Calculated properties

* CuFr2I6Mo (Fm-3m), 1 GPa: PBE0 (remark: not the ground state) net moment 0.3 μB/atom
* InSc2Zn (Pmmm): HSE12s calculated band gap 0.0 eV
* PdTi2V3 (R-3m): r2SCAN (remark: without LO-TO splitting) top optical phonon 369 cm-1
* BaGeSb (P-6m2): PBEsol Drude plasma energy (mean over directions) 4.358 eV, Drude plasma energy (in the basal plane) 4.590 eV, Drude plasma energy (along c) 3.853 eV, resistivity times mean free path, ρλ (mean over directions) 19.45 10⁻¹⁶ Ω m², resistivity times mean free path, ρλ (in the basal plane) 17.99 10⁻¹⁶ Ω m², resistivity times mean free path, ρλ (along c) 23.23 10⁻¹⁶ Ω m²
* KNa7Se4 (P-43m): PET-OMAD-S (machine-learned potential) bulk modulus 23 GPa
* CrCu2NSc (P4/mmm): PBEsol (remark: doubtful: a reported test of magnetic order or of stability may not show what is said of it) largest spin moment on one atom 0.937 μB
* Zn2Sb (P63/mmc): PBEsol resistivity times mean free path, ρλ (along c) 6.678 10⁻¹⁶ Ω m²
* BaSbSi (P-6m2): PET-OMat-S (machine-learned potential) energy of formation -0.4 eV/atom
* GeSrTi (P4/nmm): AM05 (remark: doubtful: it includes the strain energy of another functional's geometry) energy of formation -0.5 eV/atom
* Ag3Si (Pmm2): r2SCAN volume 17 Å³/atom
* CF2In2 (P-3m1): PBEsol lowest optical phonon at the zone centre (negative if imaginary) 112.3 cm⁻¹
* yttrium orthoborate (P21/m): r2SCAN volume 11 Å³/atom; vs expt.: YBO3 (Cmcm): volume 10.89 Å³/atom (diffraction)
* La2PdCu (Fm-3m): LDA density of states within about 0.2 eV of the Fermi level 1.020 states/eV per atom
* bismuth tungsten oxide (Aea2), 8 GPa: r2SCAN volume 13 Å³/atom; vs expt.: Bi2WO6 (Pca21) at ambient pressure: volume 13.55 Å³/atom (diffraction)
* Ag2CaGeS4 (I222): MS0 energy of formation -0.7 eV/atom
* indium monoantimonide (Cmcm), under biaxial strain of +2.4% in the (010) plane: PBEsol (remark: doubtful: it relaxed to a cell whose proportions differ from the given one's by over 8%; without LO-TO splitting) top optical phonon 140 cm-1; vs expt.: unstrained InSb (F-43m): highest zone-centre phonon 184.8 cm⁻¹
* Bi2CaCdK2 (P-4m2): PBEsol volume 35 Å³/atom
* CaO6Pb2W (C2/m): r2SCAN+rVV10 energy of formation -2.3 eV/atom
* Al3AsNP (Imm2): r2SCAN (remark: without LO-TO splitting) top optical phonon 535 cm-1
* MgGeBi2 (I-42d): vdW-DF volume 38 Å³/atom
* wurtzite zinc telluride (P63mc), uniaxially strained by +1.5% along [0001]: HSE06 calculated band gap 2.2 eV; vs expt.: ZnTe (P63mc): band gap 2.3 eV (nanostructure, micro-photoluminescence of single nanowires at room temperature)
* rock-salt lead monotelluride (Fm-3m), ε = +3.6% along [111], all other strain components zero: SG4 (remark: doubtful) mean electronic relative permittivity 28.72, long-wavelength refractive index (mean over directions) 5.359; vs expt.: unstrained PbTe (Fm-3m): electronic permittivity 32.8 (low temperature), refractive index 5.5 (infrared)
* CsCaH2F (P4/mmm): SOGGA volume 18 Å³/atom
* Pd4Sc3Y (P4/mmm): r2SCAN resistivity from phonons at 300 K (in the basal plane) 13.28 μΩ cm, resistivity from phonons at 300 K (along c) 15.31 μΩ cm, electron-phonon coupling constant λ 0.397, electrons' mean free path at 300 K 6.649 nm